K3GdBr6 in P21/c
functional: PBEsol ΔSCF, scaled to measurement
estimated energy of Ce³⁺'s lowest 4f-5d absorption: 3.62 eV

Ca3Y2Si3O12 in Ia-3d
functional: r2SCAN+U ΔSCF, scaled to measurement
estimated energy of Ce³⁺'s lowest 4f-5d absorption: 2.65 eV

SrCaBN2Cl in Pnma
functional: r2SCAN+U ΔSCF, scaled to measurement
estimated energy of Ce³⁺'s lowest 4f-5d absorption: 2.77 eV

Ba2LuH3O2 in Cccm
functional: r2SCAN+U ΔSCF, scaled to measurement
estimated energy of Ce³⁺'s lowest 4f-5d absorption: 2.09 eV

CaY(BO3)(CO3) in P2/c, site: Ca
functional: PBEsol ΔSCF, scaled to measurement
estimated energy of Ce³⁺'s lowest 4f-5d absorption: 3.49 eV

CaMgMo2O8 in C2/m
functional: r2SCAN+U ΔSCF, scaled to measurement
estimated energy of Ce³⁺'s lowest 4f-5d absorption: 3.46 eV

Gd3MgHO5 in Cmc21
functional: r2SCAN+U ΔSCF, scaled to measurement
estimated energy of Ce³⁺'s lowest 4f-5d absorption: 2.67 eV

Ba3HfO5 in P4/ncc
functional: r2SCAN+U ΔSCF, scaled to measurement
estimated energy of Ce³⁺'s lowest 4f-5d absorption: 2.88 eV

KGd3O2NI3 in C2/m, site: Gd3
functional: PBEsol ΔSCF, scaled to measurement
estimated energy of Ce³⁺'s lowest 4f-5d absorption: 2.62 eV

K2LiGdH6 in Fm-3m
functional: r2SCAN+U ΔSCF, scaled to measurement
remark: in a strongly distorted host
estimated energy of Ce³⁺'s lowest 4f-5d absorption: 2.30 eV

CaLu2O4 in Pnma
functional: r2SCAN+U ΔSCF, scaled to measurement
estimated energy of Ce³⁺'s lowest 4f-5d absorption: 2.87 eV

LaGdO3 in Pnma
functional: PBEsol ΔSCF, scaled to measurement
estimated energy of Ce³⁺'s lowest 4f-5d absorption: 3.78 eV